Formula & Symmetry & System & Theory & Remark & Result & measured \\
\hline
beta-H2NiO2 & - & Cu-on-Ni substitution (CuNi), 1/9 substitution & r2SCAN0 & doubtful & calculated max. energy gap near E_F 3.091 eV; calculated energy gap between occupied and unoccupied states 3.091 eV; net spin magnetization integrated over the cell 15 μB; largest on-site spin moment 1.773 μB & H2NiO2 (P-3m1): optical gap = 3.7 eV (approximate, p-type, discharged electrode material, optical absorption) \\
GaTe & - & Se substituting for Te in a sheet, 1 in 18 & PBE & - & calculated max. energy gap near E_F 1.463 eV; calculated energy gap between occupied and unoccupied states 1.463 eV & - \\
Li2GaAlTe4 & I-4 & - & PBE0@PBE & - & calculated max. energy gap near E_F 3.051 eV; calculated energy gap between occupied and unoccupied states 3.051 eV & - \\
ordered Mg0.5Zn0.5Se & No. 156 & Ga-on-Mg substitution (GaMg), x_Ga = 11.1% & HSE06 & - & calculated max. energy gap near E_F 2.099 eV; calculated energy gap between occupied and unoccupied states 0.000 eV; largest on-site spin moment 0.168 μB & - \\
4H-zinc sulphide & - & biaxially strained by +2.4% in the (0001) plane & HSE06 & - & calculated max. energy gap near E_F 3.042 eV; calculated energy gap between occupied and unoccupied states 3.042 eV & unstrained ZnS (4H, P63mc): band gap = 3.85 eV \\
ordered PbZr0.6Ti0.4O3 & No. 8 & Ga-on-Pb substitution (GaPb) (site 3 of 5), 1/5 substitution & PBEsol & - & calculated max. energy gap near E_F 0.714 eV; calculated energy gap between occupied and unoccupied states 0.295 eV & - \\
Ge2SiN4 & No. 11 & C-on-N substitution (CN) (site 3 of 4), 1/16 substitution & HSE06@PBE & doubtful & calculated max. energy gap near E_F 1.876 eV & - \\
InGaN2 & R3m & - & r2SCAN & - & calculated max. energy gap near E_F 0.560 eV; calculated energy gap between occupied and unoccupied states 0.560 eV & In0.5Ga0.5N (alloy, wurtzite, P63mc): band gap = 1.75 eV (film, 295 K, optical absorption) \\
ordered Ge0.5Si0.5O2 & No. 4 & neutral Si-on-Ge antisite defect (SiGe), supercell of 24 atoms & HSE06@PBE & - & calculated max. energy gap near E_F 6.385 eV; calculated energy gap between occupied and unoccupied states 6.385 eV & - \\
rock-salt PbTe & Fm-3m & neutral Pb vacancy, 32-atom cell & PBEsol & doubtful: the moment doesn't fit the electron count, so bands are partly filled on this k-mesh & calculated max. energy gap near E_F 0.596 eV; calculated energy gap between occupied and unoccupied states 0.000 eV & undoped PbTe (rock salt, Fm-3m): band gap = 0.32 eV (300 K) \\
Ba3HfTi2O9 & No. 25 & - & PBEsol+U & - & calculated max. energy gap near E_F 2.352 eV; calculated energy gap between occupied and unoccupied states 2.352 eV & - \\
ordered Ge0.125Si0.875 & No. 6 & P-on-Si substitution (PSi) (site 6 of 14), x_P = 3.57% & GFN1-xTB (tight binding) & - & calculated max. energy gap near E_F 0.307 eV; calculated energy gap between occupied and unoccupied states 0.000 eV & - \\
CABB & No. 225 & K-on-Ag substitution (KAg), 1/4 substitution & HSE06@PBE & doubtful & calculated max. energy gap near E_F 2.139 eV & undoped Cs2AgBiBr6 (double perovskite, Fm-3m): band gap = 2.19 eV \\
NaNbSe2 & No. 194 & biaxially strained by +1.2% in the (0001) plane & HSE06 & doubtful & calculated max. energy gap near E_F 0.962 eV & - \\
InGa2AlO6 & R3 & Zn substituting for In, 1 in 4 & PBE & - & calculated max. energy gap near E_F 2.460 eV; calculated energy gap between occupied and unoccupied states 0.000 eV & - \\
Al2NP & No. 8 & neutral P-site vacancy (VP), 32-atom supercell, -2.25% in-plane biaxial strain, (10-10)-oriented in the ordered crystal's frame & mBJ & - & calculated max. energy gap near E_F 0.930 eV; calculated energy gap between occupied and unoccupied states 0.000 eV & - \\
WMoSSe3 & P3m1 & - & PBEsol & - & calculated max. energy gap near E_F 0.666 eV; calculated energy gap between occupied and unoccupied states 0.666 eV & - \\
Mg2CdZn3O6 & No. 8 & neutral Cd-on-Mg antisite defect (CdMg) (site 1 of 2), supercell of 24 atoms & HSE06@PBE & - & calculated max. energy gap near E_F 2.203 eV; calculated energy gap between occupied and unoccupied states 2.203 eV & - \\
CsKHCl & No. 99 & - & HSE06@PBE & - & calculated max. energy gap near E_F 3.929 eV; calculated energy gap between occupied and unoccupied states 3.929 eV & - \\
manganese(II) sulfide & No. 166 & Sb-on-Mn substitution (SbMn), 1/14 substitution & PBEsol+U & - & calculated max. energy gap near E_F 1.490 eV; calculated energy gap between occupied and unoccupied states 0.000 eV & - \\
ordered Zr0.5Ti0.5O2 & No. 26 & - & LDA & - & calculated max. energy gap near E_F 2.829 eV; calculated energy gap between occupied and unoccupied states 2.829 eV & Zr0.5Ti0.5O2 (alloy, Pbcn): band gap = 3.65 eV (diffuse reflectance at room temperature) \\
ordered Al0.25In0.25Ga0.5P & No. 121 & Cd-on-In substitution (CdIn), 1/4 substitution & PBEsol+D3(BJ) & - & calculated max. energy gap near E_F 1.393 eV; calculated energy gap between occupied and unoccupied states 0.000 eV & - \\
NaLiO & P63/mmc & - & HSE06@PBE & - & calculated max. energy gap near E_F 4.424 eV; calculated energy gap between occupied and unoccupied states 4.424 eV & - \\
Ge5Si & Imm2 & - & GFN1-xTB (tight binding) & - & calculated max. energy gap near E_F 0.253 eV; calculated energy gap between occupied and unoccupied states 0.253 eV & - \\
ordered PbZr0.5Ti0.5O3 & No. 25 & neutral O-site vacancy (VO) (next to 2 Zr), supercell of 30 atoms & HSEsol & - & calculated max. energy gap near E_F 1.695 eV; calculated energy gap between occupied and unoccupied states 1.393 eV & - \\
WSeTe & - & neutral Te-site vacancy (VTe) in a sheet, supercell of 36 atoms & HSE06@PBE & - & calculated max. energy gap near E_F 1.598 eV; calculated energy gap between occupied and unoccupied states 1.598 eV & - \\
epsilon-indium monoselenide & - & As-on-Se substitution (AsSe) (site 1 of 2), x_As = 6.25% & PBE0 & doubtful: the run may have ended in a false, metastable or unconverged electronic or spin state & calculated max. energy gap near E_F 0.554 eV; calculated energy gap between occupied and unoccupied states 0.000 eV; net spin magnetization integrated over the cell 0.500 μB; largest on-site spin moment 0.113 μB & undoped InSe (P-6m2): band gap = 1.31 eV (4 K, near-band-edge photoluminescence peak) \\
NbPO5 & P4/nmm & neutral P vacancy, 28-atom cell & PBEsol & - & calculated max. energy gap near E_F 1.946 eV; calculated energy gap between occupied and unoccupied states 0.000 eV & - \\
LiCl & Immm & neutral Cl vacancy, under +1.6% of biaxial strain in the (110) plane, 32-atom cell & HSE06@PBE & - & calculated max. energy gap near E_F 4.644 eV; calculated energy gap between occupied and unoccupied states 1.536 eV; net spin magnetization integrated over the cell 1 μB; largest on-site spin moment 0.014 μB & undoped LiCl (NaCl structure, Fm-3m): band gap = 9.5 eV (approximate value) \\
ordered Hf0.75Zr0.25O2 & No. 38 & - & PBE & - & calculated max. energy gap near E_F 4.407 eV; calculated energy gap between occupied and unoccupied states 4.407 eV & - \\
hexagonal lanthana & - & F-on-O substitution (FO) (4-fold site), 1/18 substitution & PBE+D3(BJ) & - & calculated max. energy gap near E_F 3.880 eV; calculated energy gap between occupied and unoccupied states 0.000 eV & undoped La2O3 (P-3m1): band gap = 5.9 eV \\
LiAuO & I4/mmm & - & PBE & - & calculated max. energy gap near E_F 0.990 eV; calculated energy gap between occupied and unoccupied states 0.990 eV & - \\